{"formula": "K5Ca2Bi3", "sg": "I4/mmm", "xc": "PET-OMAD-S (machine-learned potential)", "modulus of rigidity (Hill average) [GPa]": 9.72, "VRH-averaged elastic modulus E [GPa]": 24.25, "elastic stiffness coefficient c11 [GPa]": 28.69, "elastic stiffness coefficient c12 [GPa]": 11.09, "elastic stiffness coefficient c13 [GPa]": 9.78, "elastic stiffness coefficient c33 [GPa]": 25.67}
{"formula": "tiemannite (HgSe)", "lab value": "shear modulus 14.8 GPa (isotropic average of measured elastic constants), C11 61 GPa (cubic), C12 43.1 GPa (single crystal, 298 K), C44 22.7 GPa (ultrasonic wave velocities), Poisson's ratio 0.361 (isotropic average of measured elastic constants)", "xc": "r2SCAN+D3(BJ)", "modulus of rigidity (Hill average) [GPa]": 12.38, "VRH-averaged elastic modulus E [GPa]": 34.42, "elastic stiffness coefficient c11 [GPa]": 60.43, "elastic stiffness coefficient c12 [GPa]": 47.98, "elastic stiffness coefficient c44 [GPa]": 19.56, "Poisson's ratio (Voigt–Reuss–Hill average)": 0.390}
{"formula": "VCoSi", "sg": "F-43m, no. 216", "xc": "PBEsol", "modulus of rigidity (Hill average) [GPa]": 112.9, "VRH-averaged elastic modulus E [GPa]": 287.1, "elastic stiffness coefficient c11 [GPa]": 349.4, "elastic stiffness coefficient c12 [GPa]": 139.6}
{"formula": "ordered Al0.75In0.25N", "sg": "P-43m, no. 215", "xc": "PBEsol", "modulus of rigidity (Hill average) [GPa]": 95.83, "VRH-averaged elastic modulus E [GPa]": 244.6, "formation energy referenced to the F-43m phases of InN and AlN [meV atom⁻¹]": 48.38, "Poisson's ratio (Voigt–Reuss–Hill average)": 0.276, "theoretical Vickers hardness (H_v, empirical model) [GPa]": 14.47, "v_L (polycrystal) [km/s]": 8.289}
{"formula": "ordered In0.5Ga0.5N", "sg": "C2/m, no. 12", "xc": "PBE", "modulus of rigidity (Hill average) [GPa]": 59.07, "VRH-averaged elastic modulus E [GPa]": 159.5}
{"formula": "ZnSiO3", "sg": "R32, no. 155", "xc": "MACE-MPA-0 (machine-learned potential)", "modulus of rigidity (Hill average) [GPa]": 77.64, "VRH-averaged elastic modulus E [GPa]": 206.8, "elastic stiffness coefficient c11 [GPa]": 314.6, "elastic stiffness coefficient c12 [GPa]": 191.7, "elastic stiffness coefficient c13 [GPa]": 102.6, "elastic stiffness coefficient c33 [GPa]": 417.6}
{"formula": "ZnCuAl4O8", "sg": "F-43m", "xc": "SevenNet-0 (machine-learned potential)", "modulus of rigidity (Hill average) [GPa]": 73.23, "VRH-averaged elastic modulus E [GPa]": 193.8, "highest Γ-point phonon frequency of the simulation cell [cm^-1]": 715.9, "formation energy referenced to the I41/amd phases of CuAl2O4 and ZnAl2O4 [meV atom⁻¹]": 4.717, "Poisson's ratio (Voigt–Reuss–Hill average)": 0.323, "v_L (polycrystal) [km/s]": 7.957}
{"formula": "Sr5Sb2PO12", "sg": "P-1, no. 2", "xc": "SevenNet-0 (machine-learned potential)", "modulus of rigidity (Hill average) [GPa]": 50.18, "VRH-averaged elastic modulus E [GPa]": 130.3, "highest Γ-point phonon frequency of the simulation cell [cm^-1]": 754.6, "Poisson's ratio (Voigt–Reuss–Hill average)": 0.299, "v_L (polycrystal) [km/s]": 5.674, "polycrystalline transverse sound velocity [km/s]": 3.039}